Simulation summary

When tetragonal In$_4$BiNi (No. 123) is calculated with WC, the mean density of states in a window of roughly ±0.4 eV centred on E$_F$ is 0.494 states/eV per atom.

We ran r²SCAN+SOC on CsCl-type ruthenium aluminide (under biaxial strain of -0.75% in the (110) plane) and found that its mean density of states in a window of roughly ±0.2 eV centred on E$_F$ is 0.737 states/eV per atom and its average v$_F$ is 5.815 10⁵ m/s.

When tetragonal HgNiYGe$_2$ (No. 119) is calculated with DFT (LDA) (remark: without LO-TO splitting), the ω$_{max}$(Γ) is 283 cm^-1.

When MnSnTaS6 (P3m1) is calculated with DFT-r2SCAN, the magnetization M is 0.34 μB per atom.

When cubic InIrFeHf (No. 216) (under biaxial strain of +2.4% in the (110) plane, other dimensions fixed) is calculated with DFT-r2SCAN, the lowest optical phonon frequency at Γ (imaginary shown as negative) is 142.7 cm^-1.

We ran DFT-r2SCAN on trigonal Zn$_2$CdMgO$_4$ (No. 156) and found that its effective mass of electrons is 0.22 m_0.

We ran SOGGA11-X on beta-tellurium trioxide (under biaxial strain of -1% in the (0001) plane) and found that its volume is 11.2 Å3/atom. Experiment gives unstrained TeO3 (R-3c) a volume of 11.35 Å³/atom (diffraction).

When hexagonal Ru$_3$ZrSi$_2$ (No. 191) is calculated with DFT-PBEsol, the volume is 15.0 Å3/atom.